Calculated properties

Formula & Space group & System & Method & Remark & Result & measured \\
\hline
MoFeF6 & R-3 & on the lattice of CuMoF6 & MS-B86bl & - & magnetic moment per atom 0.83 μB per atom & - \\
Zn2Au9 & C2/m & - & MACE-MPA-0 (machine-learned potential) & - & formation energy per atom -0.09 eV per atom & - \\
ZnMnO3 & Cmcm & - & DFT-PBEsol & - & atomic volume 13.5 Å³ per atom & - \\
RhV & P4/mmm & +2.25% shear strain between [110] and [001] & DFT-r2SCAN & - & density of states N(E) averaged over approximately EF ± 0.2 eV 1.040 states/eV per atom; average band velocity magnitude at EF 4.533 10⁵ m/s; ΔE vs. the undeformed cell 2.785 meV/atom; shearing stress 2.863 GPa & - \\
Ge2Si5C & P3m1 & at 12 GPa & LAK & - & density of states N(E) averaged over approximately EF ± 0.2 eV 0.083 states/eV per atom & - \\
CoMn2Si & F-43m & on the lattice of Mn2CoZn & DFT (LDA) & - & density of states N(E) averaged over approximately EF ± 0.2 eV 0.810 states/eV per atom; average band velocity magnitude at EF 1.399 10⁵ m/s; spin polarization ratio near the Fermi energy 90.87 %; maximum site-projected spin moment 2.358 μB & - \\
wurtzite InAs & P6_3mc & +1% uniaxial strain along [0001] & DFT-r2SCAN & - & atomic volume 28.7 Å³ per atom & unstrained InAs (F-43m): volume 27.79 Å³/atom (diffraction) \\
CrMgRbI6 & P312 & - & DFT-HSE06 & - & magnetic moment per atom 0.33 μB per atom & - \\
In2Al6N & Fm-3m & - & PET-OMat-S (machine-learned potential) & - & lowest zone-center optical phonon frequency (negative if imaginary) -111.0 cm^-1 & - \\
NiIr3 & P4/mmm & - & PET-OMat-S (machine-learned potential) & - & Voigt–Reuss–Hill shear modulus 168.7 GPa; Young's modulus E in the Hill approximation 424.7 GPa; second-order elastic constant C11 546.9 GPa; second-order elastic constant C12 155.2 GPa; second-order elastic constant C13 212.4 GPa; second-order elastic constant C33 402.8 GPa & - \\
Hg4Se3S & Cm & - & HSE06+D3(BJ) & doubtful: it includes the strain energy of another functional's geometry & energy relative to the Pm ordering 0.560 meV/atom & - \\
In3AuCo2Ni4 & Pm & +1.5% biaxial strain in the (001) plane, other dimensions held & DFT-HSE06 & doubtful & ΔE vs. the undeformed cell 4.967 meV/atom; mean biaxial stress (tension positive) 3.032 GPa & - \\
MnCuGa2 & P4/mmm & - & DFT-PBEsol & - & formation energy per atom -0.10 eV per atom & - \\
Mo2Zr2C3 & R-3m & - & DFT-PBEsol & - & formation energy per atom -0.31 eV per atom & - \\
BiBa2I & P4/mmm & - & DFT (LDA) & - & density of states N(E) averaged over approximately EF ± 0.2 eV 0.219 states/eV per atom; average band velocity magnitude at EF 3.446 10⁵ m/s & - \\
GaInS3 & P6_1 & +2% biaxial strain in the (0001) plane & DFT-PBEsol & doubtful: two programs disagree under PBEsol & direction-averaged hole mass mh (harmonic mean) 1.678 m_0 & - \\
LiVIrAl & F-43m & - & DFT (LDA) & - & lowest zone-center optical phonon frequency (negative if imaginary) 224.8 cm^-1 & - \\
KLiMnCl6 & P312 & - & HISS & - & computed Eg 2.76 eV & - \\
NiAg5 & Cmmm & - & DFT-PBEsol & - & atomic volume 15.6 Å³ per atom & - \\
WTl2Br6 & Fm-3m & -1% biaxial strain in the (111) plane & DFT-PBEsol & - & density of states N(E) averaged over approximately EF ± 0.2 eV 0.969 states/eV per atom; ΔE vs. the undeformed cell 0.758 meV/atom; mean biaxial stress (tension positive) -0.459 GPa & - \\
Al2Ga3In2Sb7 & R3m & - & DFT-HSE06 & - & computed lowest direct band-gap energy E_dir 0.543 eV & - \\
S & P-1 & at 1 GPa & HSE12s & - & computed Eg 3.20 eV & S (orthorhombic, Fddd) at ambient pressure: band gap 2.6 eV \\
Zn2SnCdTe4 & Ama2 & - & MN15 & - & computed Eg 1.94 eV & - \\
Ni2ZrGe & P6_3/mmc & +0.8% biaxial strain in the (0001) plane & DFT-PBEsol & - & atomic volume 14.2 Å³ per atom & - \\
Cu2Ni3Co3Nb4 & Pm & - & DFT-r2SCAN & - & atomic volume 12.8 Å³ per atom & - \\
WNb3C2N2 & P3m1 & - & MS-B86bl & - & computed Eg 0.00 eV & - \\
PbCaK2I6 & Fm-3m & on the lattice of K2CaPbBr6 & DFT-HSE06 & - & avg. NN distance rNN 3.125 Å; average I-site bond length (2 nearest neighbors) 2.912 Å & - \\
Pb4MgSSe4 & I4/m & -1% biaxial strain in the (001) plane & PET-OMAD-S (machine-learned potential) & - & ΔE vs. the undeformed cell 2.372 meV/atom; mean biaxial stress (tension positive) -1.487 GPa & - \\
NbYPb2O6 & C2/m & - & M06-SX & - & strong-absorption onset (α = 10 μm⁻¹) 4.410 eV; reflectance R at λ = 589 nm 17.41 %; refractive index at a wavelength of 589 nm 2.432; optical constant k at λ = 589 nm 0.000; refractive index at a wavelength of 193 nm 2.393; optical constant k at λ = 193 nm 1.475 & - \\
CuGeNS & R3m & - & DFT (LDA) & - & atomic volume 18.9 Å³ per atom & - \\
In3CuCe4 & P4/mmm & - & DFT-PBEsol & - & atomic volume 23.3 Å³ per atom & - \\
PdPt2Fe8Mn & Amm2 & +4.5% shear strain between [001] and [010] & r²SCAN+rVV10 & not the ground state; doubtful: the cells may differ in a second way, such as a distortion that only some of them made, so their differences needn't come from the stated change & density of states N(E) averaged over approximately EF ± 0.4 eV 0.642 states/eV per atom & - \\